DFT results

| formula | space group | case | functional | remark | result | observed |
|---|---|---|---|---|---|---|
| RaMgPH | No. 156 | +0.5% (0001) biaxial strain | HSE06 | - | calculated smallest direct gap 3.038 eV; E_strain 0.339 meV atom⁻¹; average in-plane normal stress (+ tensile, − compressive) 0.557 GPa | - |
| Mg3VO4 | No. 13 | - | optB88-vdW | - | calculated smallest direct gap 1.351 eV | - |
| In2GaP3 | No. 119 | under 8 GPa | LDA | - | calculated smallest direct gap 1.198 eV | - |
| ordered Ba0.8Ca0.2Te | No. 139 | cell parameters taken from Sr4CaTe5 | HSE06 | - | calculated smallest direct gap 1.912 eV | - |
| BaCu2O2 | No. 141 | under +4.5% shear between [100] and [001] | optB88-vdW | - | calculated smallest direct gap 1.471 eV | - |
| Ca2Ag2SeTeF2 | No. 99 | cell parameters taken from Sr2Ag2SeTeF2 | rSCAN | - | calculated smallest direct gap 1.127 eV | - |
| RbIBr2 | No. 194 | - | DD-RSH-CAM | - | calculated smallest direct gap 4.883 eV | - |
| cubic ZnTe | - | -1.6% uniaxial deformation along [111] | HSE06 | - | calculated smallest direct gap 2.199 eV | unstrained ZnTe (F-43m): band gap = 2.26 eV (bulk) |
| fluorite CaF2 | - | -2.25% strain along [111], no Poisson relaxation | GW (G0W0 from r²SCAN) | - | calculated smallest direct gap 11.27 eV | unstrained CaF2 (Fm-3m): smallest direct gap = 12.1 eV (far-UV reflectance) |
| HfSSe | P3m1 | at 2 GPa | PBEsol0 | - | calculated smallest direct gap 2.481 eV | - |
| Cu2InGaS4 | No. 82 | - | WC | - | calculated smallest direct gap 0.354 eV | - |
| 3R-WSe2 | No. 160 | +0.5% (0001) biaxial strain | HSE06+D3(BJ) | - | calculated smallest direct gap 2.190 eV; E_strain 0.732 meV atom⁻¹; average in-plane normal stress (+ tensile, − compressive) 1.337 GPa | unstrained WSe2 (P63/mmc): smallest direct gap = 1.62 eV (300 K, piezoreflectance) |
| AgPF4 | No. 123 | - | HSE06 | - | calculated smallest direct gap 3.192 eV | - |
| Cs2HfCl4Br2 | No. 12 | biaxially strained by +3% in the (100) plane, cell otherwise fixed | M11 | - | calculated smallest direct gap 10.25 eV | - |
| GaAl2As2Sb | No. 6 | - | HSE06 | - | calculated smallest direct gap 1.411 eV | - |
| BeZn2Te3 | No. 156 | - | GLLB-SC | - | calculated smallest direct gap 2.620 eV | - |
| BaAsBS4 | No. 12 | - | HSE06 | - | calculated smallest direct gap 3.193 eV | - |
| β-TeO3 | - | under 2 GPa | HSE06 | - | calculated smallest direct gap 3.066 eV | - |
| Cd2Zr3O8 | No. 12 | -2.4% strain along [001], no Poisson relaxation | HISS+SOC | - | calculated smallest direct gap 6.007 eV | - |
| Au2SiSe3 | Cmc21 | - | vdW-DF3-opt2 | doubtful: it relaxed to a cell whose proportions differ from the given one's by over 8% | calculated smallest direct gap 1.253 eV | - |
| Sr2Se3 | No. 109 | - | HSE06 | - | calculated smallest direct gap 1.291 eV; direction-averaged hole mass mh (harmonic mean) 0.827 m_0 | - |
| LiInS2 | P3m1 | - | HSE06 | - | calculated smallest direct gap 3.525 eV | LiInS2 (Pna21): band gap = 3.57 eV (298 K) |
| Ca2Ta2O7 | Fd-3m | -4.5% uniaxial strain along [111], other dimensions held | PBEsol | - | calculated smallest direct gap 2.333 eV | - |
| Cu2CdSiS4 | Pmn21 | -0.75% uniaxial strain along [010] | evGW@r²SCAN | doubtful: the differences between the cells may be largely numerical noise or rounding | calculated smallest direct gap 2.078 eV | unstrained Cu2CdSiS4 (Pmn21): band gap = 2.52 eV (powder, UV/Vis/NIR diffuse reflectance) |